Calculated properties

According to evGW0@r2SCAN, monoclinic Cu$_{2}$NiSiO$_{4}$ in P2/m (uniaxially strained by -1.6% along [001]) has a computed band-gap energy of 2.9 eV.
At the r2SCAN+SOC level, Sr4SnTe5 in I4/mmm (+1.5% uniaxial strain along [001]) shows a computed band-gap energy of 0.9 eV.
At the HSE level, orthorhombic BaMg$_{2}$InGa in Fmm2 shows a computed band-gap energy of 0.0 eV.
According to r²SCAN, trigonal Ca$_{2}$MgS$_{3}$ in P$\bar{3}$m1 has a computed band-gap energy of 3.0 eV.
According to HISS, In in I4/mmm (-2% uniaxial strain along [001]) has a computed band-gap energy of 0.0 eV. In experiments on unstrained In (I4/mmm), the band gap is 0 eV (a metal, no gap).
According to DD-RSH-CAM, tetragonal KO in P4$_{2}$/mnm has a computed band-gap energy of 5.8 eV.
According to HSE, Ta2NbB4 in Immm has a computed band-gap energy of 0.0 eV.
At the HISS+SOC level, BaAl2O4 in P6322 shows a computed band-gap energy of 6.4 eV. Measurements on BaAl2O4 (P63) find an optical gap of 6.5 eV (roughly, at 10 K, by ultraviolet excitation spectroscopy, on a powder).
According to HSE, trigonal Pb$_{2}$NH in P$\bar{3}$m1 has a computed band-gap energy of 0.0 eV.
At the HSE level, cubic ZnCu$_{7}$ in Fm$\bar{3}$m shows a computed band-gap energy of 0.0 eV.
At the PBEsol+DMFT level, rhombohedral CrSiTe$_{3}$ in R$\bar{3}$ (uniaxially strained by +2.4% along [1$\bar{1}$00], zero transverse strain) shows a computed band-gap energy of 0.6 eV. When unstrained CrSiTe3 (layered rhombohedral R-3) is measured, the band gap is 0.4 eV (single crystal, 300 K, UV-visible absorption).
At the GW (G0W0 from HSE06) level, orthorhombic Sc$_{2}$AlN$_{3}$ in Immm shows a computed band-gap energy of 1.8 eV.
According to HSEsol+SOC, monoclinic ordered ZnGaSnSb$_{2.5}$P$_{0.5}$ in C2 (remark: doubtful) has a computed band-gap energy of 0.2 eV.
According to r²SCAN, trigonal ScCuSSe in P3m1 (at the lattice parameters of LuCuSSe) has a computed band-gap energy of 1.1 eV.
According to r²SCAN, orthorhombic Ca$_{3}$Ni$_{2}$O$_{5}$ in Immm has a computed band-gap energy of 0.0 eV.
According to HISS, tetragonal Ti$_{5}$Ru$_{3}$ in P4/mmm has a computed band-gap energy of 0.0 eV.
At the SCAN+rVV10 level, tetragonal PtAg$_{3}$ in P4/mmm shows a computed band-gap energy of 0.0 eV.
According to HSE, orthorhombic Ti$_{2}$NbAl$_{2}$ in Amm2 has a computed band-gap energy of 0.0 eV.
According to HSE, B20 ReSi has a computed band-gap energy of 0.0 eV. Experiment gives it a band gap of 0 eV (FeSi type, a metal, no gap).
According to CAM-B3LYP, hexagonal ordered LiCaP$_{0.5}$As$_{0.5}$ in P$\bar{6}$m2 has a computed band-gap energy of 4.5 eV.
According to HISS, orthorhombic SrCaMgAsP in Cmc2$_{1}$ has a computed band-gap energy of 2.0 eV.
According to HSE, zinc-blende Si$_{0.5}$Ge$_{0.5}$ in F$\bar{4}$3m (uniaxially strained by +1.5% along [110]) has a computed band-gap energy of 1.0 eV. Experimentally, Si0.5Ge0.5 (alloy, amorphous) has an optical gap of 1.43 eV (film, hydrogenated a-Si,Ge:H, about 50 at.% Ge, magnetron sputtered, Tauc plot).
According to DD-r2SCANH, cubic MgHfIrGa in F$\bar{4}$3m has a computed band-gap energy of 1.5 eV.
At the GW (G0W0 from HSE06) level, delafossite AgAlO$_{2}$ in R$\bar{3}$m ((10$\bar{1}$0) in-plane biaxial strain of -0.75%) shows a computed band-gap energy of 3.4 eV. Measurements on unstrained AgAlO2 (3-layer polytype, R-3m) find a band gap of 3.2 eV (powder, diffuse reflectance).